DFT results

With GW (G0W0 from PBE), we obtain for TiGeO4 (space group Cmmm) (-0.8% biaxial strain in the (001) plane) a theoretical E_gap of 2.73 eV.
With PBE0@PBE, we obtain for ordered Sn0.25Si0.75C (space group P-43m, cubic) (+0.5% uniaxial strain parallel to [111]) (remark: doubtful: the k-points may have missed a band edge, or a crossing of bands) a theoretical E_gap of 3.13 eV.
With GW (G0W0 from PBE), we obtain for 2H-MoTe2 (space group P63/mmc) (+2% biaxial strain in the (0001) plane) a theoretical E_gap of 0.89 eV. Experimentally, unstrained MoTe2 (P63/mmc) has a band gap of 1.0 eV (indirect, bulk).
Calculations on lithium hexafluoroarsenate (space group R-3, rhombohedral) (in the unit cell of LiPF6) with PBEsol yield a theoretical E_gap of 5.43 eV.
With PBE0, we obtain for ordered Si0.5Ge2.5P4 (space group Pm, monoclinic) a theoretical E_gap of 1.11 eV.
Calculations on BaPbZr2O6 (space group P4/mmm, tetragonal) with revPBE yield a theoretical E_gap of 3.31 eV.
With WC, we obtain for Fe5CoNi2B8 (space group Pm, monoclinic) (+2% uniaxial strain parallel to [100]) a theoretical E_gap of 0.00 eV.
Calculations on W2SeTe3 (space group P3m1) (-2.4% biaxial strain in the (0001) plane, other dimensions held) with HSE06@PBE yield a theoretical E_gap of 1.09 eV.
With WC, we obtain for ErAs (space group Fm-3m) (remark: not the ground state) a theoretical E_gap of 0.00 eV.
With HSE06, we obtain for ordered BaZr0.5Ti0.5O3 (space group P4/mmm, tetragonal) a theoretical E_gap of 3.75 eV. Experimentally, BaZr0.5Ti0.5O3 (alloy, Pm-3m) has a band gap of 3.3 eV (diffuse reflectance).
With r2SCAN, we obtain for ordered Hf0.25Zr0.5Ti0.25S2 (space group I-42m, tetragonal) a theoretical E_gap of 1.00 eV.
With PBEsol, we obtain for YInGeSiO7 (space group P1, triclinic) (under biaxial strain of +2% in the (001) plane, other dimensions fixed) a theoretical E_gap of 2.69 eV.
With PBE0@PBE, we obtain for AlBN2 (space group P3m1, trigonal) (+2.4% uniaxial strain parallel to [0001]) a theoretical E_gap of 5.89 eV.
With HSE06, we obtain for rubidium tantalate (space group R3m, rhombohedral) a theoretical E_gap of 3.85 eV.
With rSCAN, we obtain for TiNbMoSi6 (space group P2, monoclinic) a theoretical E_gap of 0.00 eV.
Calculations on a two-dimensional crystal of ordered W0.5Mo0.5Se2 (-2% in-plane biaxial strain) with HSE06 yield a theoretical E_gap of 2.03 eV.